Computed values

the study of doping limits (r2SCAN, against HSE06's band edges) predicts that K2PbO3 (Cmc21) has a n-type doping limit below the conduction-band bottom of -0.73 eV and a p-type doping limit above the valence-band top of 1.17 eV.

HSE06 predicts that ruarsite (RuAsS) has a formation energy of -0.7 eV/atom.

r2SCAN+rVV10 gives rhombohedral Cd3 In2 Te6 (R3) a volume of 35 Å³/atom.

r²SCAN gives the (001) surface of Ca2Pt7HgP3 (I-4m2) a surface energy of 1.1 J/m2.

HSEsol predicts that Rb16K7Rh8SnCl48 (Cm) has a calculated band gap of 2.6 eV.

HSE06 with spin-orbit coupling where it matters, over all directions predicts that orthorhombic Ga1 N2 Y1 (Pmc21) has an electron effective mass of 0.26 m_e.

r²SCAN gives tetragonal Co1 Nd2 Ru1 Si2 (P-4m2) a bulk modulus of 81 GPa.

GGA-PBEsol gives ScGe2 (Cmcm) a volume of 18 Å³/atom.

r²SCAN predicts that neutral V_{Ga} in orthorhombic Ba1 Ga5 Pt2 (Immm) has a change of the net moment by a vacancy of 0.00 μB.

r2SCAN+rVV10 gives neutral V_{Cl} in tetragonal B1 Ba2 Cl17 Zr6 (I4/m) (Cl-rich) a formation energy of 4.2 eV.

r2SCAN+U+rVV10 predicts that tetragonal Cu1 Eu1 Gd1 O4 (I4mm) has a volume of 13 Å³/atom.

r2SCAN+rVV10 gives wurtzite CdSe (P63mc) a flatness of the equilibrium shape of 1 and a mean surface energy of the equilibrium shape of 0.50 J/m².

r²SCAN gives monoclinic As1 Pt1 Rb1 (P21/c) a formation energy of -0.6 eV/atom.

r²SCAN gives orthorhombic Pt3 W5 (Cmmm) a volume of 15 Å³/atom.

r²SCAN gives monoclinic Co1 Ge2 Hf2 (C2/m) a density of 11.44 g/cm³, an energy above competing phases of 13 meV/atom, a cohesive energy of 5.68 eV/atom and a states at Fermi level of 0.56 per eV per atom.

r2SCAN+rVV10 predicts that AgCu8Hg4Si3Te8Se8 (C2) has a shear modulus of 17 GPa and a Young's modulus of 48 GPa.

r²SCAN predicts that the hexagonal Au3 Ba1 Pd2 (11-21) surface (P6/mmm) has a surface energy of 1.0 J/m2.

r²SCAN predicts that O_{i} in rhombohedral C5 Ta2 Zr3 (R-3m) has a change of the cell's net moment with one O atom added of 0.00 μB.

RPA, on RPBE's structures predicts that the (100) surface of Ag2HgSnTe2S2 (C2) (sites: 1) (remark: relaxed again to a volume 11% larger than its try's) has an adsorption energy of CO in the RPA of 0.20 eV.

r²SCAN predicts that orthorhombic Au4 Hf1 (Pnma) has a calculated band gap of 0.0 eV.

r²SCAN gives orthorhombic triiron boride (Pnma) a volume of 10 Å³/atom.

r²SCAN predicts that the Ti2ZnN MAX phase (10-10) surface has a surface energy of 1.8 J/m2.

the study of doping limits (r2SCAN, against HSE06's band edges) gives chalcopyrite ZnGeP2 (I-42d) a p-type doping limit above the valence-band top of -0.15 eV and a n-type doping limit below the conduction-band bottom of 0.232 eV.

HSE06 predicts that trigonal Bi1 Ga1 O6 Te1 (P312) has a calculated band gap of 3.6 eV. Experiment gives it a band gap of 3.49 eV (298 K, UV-vis diffuse reflectance).